PET-OMat-S (machine-learned potential) gives Y4PNS2 [P2/m] (remark: without LO-TO splitting) a highest-frequency Γ mode without LO–TO splitting of 360 cm⁻¹.

DFT-r2SCAN gives MoFe3Si2 [P4/mmm] (+0.8% uniaxial strain along [001]) (remark: without LO-TO splitting) a highest-frequency Γ mode without LO–TO splitting of 463 cm⁻¹.

DFT-PBEsol predicts that Hg2Zn4TeSSe4 [C2] has a volume per atom of 24.6 Å³ per atom.

DFT-r2SCAN gives rhombohedral BaBiO3 [R-3] (+3.38% shear strain between [1-100] and [0001]) (remark: doubtful: the cells may differ in a second way, such as a distortion that only some of them made, so their differences needn't come from the stated change) an E_strain of 1.530 meV/atom and a τ of 1.348 GPa.

PET-OMat-S (machine-learned potential) gives B2 ScCo a volume per atom of 15.2 Å³ per atom. In experiments on it, the volume is 15.55 Å³/atom (diffraction).

DFT-HSE06 gives NaO3At [R3c] a volume per atom of 15.2 Å³ per atom.

LDA (VWN) gives HfPtSSe3 [P3m1] ((0001) biaxial strain, ε = +1.5%) a theoretical band gap E_g of 0.29 eV.

TASK gives RbSc2Cl7 [Cmmm] (-3% biaxial strain in the (001) plane) a theoretical direct gap E_g,dir of 3.446 eV.